hcp Re in P6₃/mmc, no. 194, at a pressure of 7.5 GPa by PET-MAD-S 1.6 (machine-learned potential) -> atomic volume 14.3 Å³/atom; vs measured: Re (P63/mmc) at ambient pressure: volume 14.71 Å³/atom (diffraction)
CaGa₂ intermetallic in R-3m, no. 166 by PBEsol -> atomic volume 23.7 Å³/atom
AsB₃N₂ in I-4m2, no. 119, -0.8% isotropic strain within the (001) plane by PBEsol -> atomic volume 8.0 Å³/atom
hafnium germanide Hf₂Ge in I4/mcm, no. 140, -0.75% isotropic strain within the (001) plane by SevenNet-l3i5 (machine-learned potential) -> atomic volume 19.3 Å³/atom
tantalum arsenide TaAs in I4₁md, no. 109 by MS2 -> atomic volume 17.0 Å³/atom
hafnium zirconium titanium nitride HfZrTiN₃ in I4mm, no. 107 by PBEsol -> atomic volume 11.0 Å³/atom
Li₂PdIn intermetallic in F-43m, no. 216 by PET-OMAD-S (machine-learned potential) -> atomic volume 15.7 Å³/atom
fluorite-type H₂Ti by PBEsol -> atomic volume 7.0 Å³/atom; vs measured: volume 7.25 Å³/atom (diffraction)
InTe in Fm-3m by PBEsol -> atomic volume 29.2 Å³/atom; vs measured: volume 29.22 Å³/atom (diffraction)
B19 PtTi in Pmma, no. 51 by PET-OMat-S (machine-learned potential) -> atomic volume 15.7 Å³/atom; vs measured: PtTi (Pm-3m): volume 16.26 Å³/atom (diffraction)
NiIn₂ intermetallic in I4/mcm, no. 140 by r2SCAN -> atomic volume 18.6 Å³/atom
tetragonal H₂Mg, -1% axial strain in the [110] direction by PET-OMAD-S (machine-learned potential) -> atomic volume 10.0 Å³/atom; vs measured: unstrained H2Mg (P42/mnm): volume 10.27 Å³/atom (diffraction)
BaGe2 in P-3m1 by r2SCAN+D3(BJ) -> atomic volume 27.4 Å³/atom; vs measured: BaGe2 (I41/amd): volume 27.93 Å³/atom (diffraction)
antifluorite Li2Te in Fm-3m, at 4.5 GPa by PBE -> atomic volume 20.2 Å³/atom; vs measured: Li2Te (Fm-3m) at ambient pressure: volume 22.93 Å³/atom (diffraction)
cuprite Cu₂O by PBE+D3(BJ) -> atomic volume 13.1 Å³/atom; vs measured: volume 12.96 Å³/atom (diffraction)
zinc-blende CdSe in F-43m, at 1.5 GPa by PBEsol -> atomic volume 27.5 Å³/atom; vs measured: CdSe (P63mc) at ambient pressure: volume 28.05 Å³/atom (diffraction)
WC-type NbN in P-6m2, at 3 GPa by PET-OMat-S (machine-learned potential) -> atomic volume 11.0 Å³/atom; vs measured: NbN (P-6m2) at ambient pressure: volume 10.44 Å³/atom (diffraction)
3R-CuLaO₂ by r2SCAN -> atomic volume 18.1 Å³/atom; vs measured: volume 18.10 Å³/atom (diffraction)
SSeZn₂ in P-4m2, no. 115 by Stillinger-Weber (force field) -> atomic volume 21.5 Å³/atom
strontium gallium tin hydride SrGaSnH in P3m1, no. 156 by MACE-MPA-0 (machine-learned potential) -> atomic volume 21.9 Å³/atom; vs measured: volume 22.59 Å³/atom (diffraction)
gray tin (Sn), +2.4% isotropic strain within the (111) plane by GFN1-xTB (tight binding) -> atomic volume 35.4 Å³/atom; vs measured: unstrained Sn (Fd-3m): volume 34.19 Å³/atom (diffraction)
gallium scandium aluminum nitride GaScAl₂N₄ in R-3m, no. 166 by PBEsol -> atomic volume 9.3 Å³/atom
wurtzite OZn, +0.75% axial strain in the [0001] direction by Tersoff (force field) -> atomic volume 11.8 Å³/atom; vs measured: unstrained OZn (P63mc): volume 11.90 Å³/atom (298 K, diffraction)
rock-salt CZr by r2SCAN -> atomic volume 13.1 Å³/atom; vs measured: volume 12.98 Å³/atom (298 K, diffraction)
lutetium lead carbide Lu₃PbC in Pm-3m, no. 221 by PBEsol -> atomic volume 21.0 Å³/atom
rock-salt SrS in Fm-3m, at 2 GPa by PBEsol -> atomic volume 25.8 Å³/atom; vs measured: SrS (Fm-3m) at ambient pressure: volume 27.26 Å³/atom (diffraction)
AlB2-type NbB2 in P6/mmm, at 4 GPa by rev-vdW-DF2 -> atomic volume 9.1 Å³/atom
TaVAl6 in Cmmm by PET-OMAD-S (machine-learned potential) -> atomic volume 15.1 Å³/atom
hexagonal close-packed Lu, +2% isotropic strain within the (0001) plane by MACE-MPA-0 (machine-learned potential) -> atomic volume 29.7 Å³/atom; vs measured: unstrained Lu (P63/mmc): volume 29.69 Å³/atom (diffraction)
C54-Si₂Ti, -0.75% axial strain in the [010] direction by PBEsol -> atomic volume 13.7 Å³/atom; vs measured: unstrained Si2Ti (Fddd): volume 14.14 Å³/atom (diffraction)
β-AlNi by PBEsol -> atomic volume 11.7 Å³/atom; vs measured: volume 11.96 Å³/atom (diffraction)
CaAlSiH in P3m1 by PET-MAD-S 1.6 (machine-learned potential) -> atomic volume 17.4 Å³/atom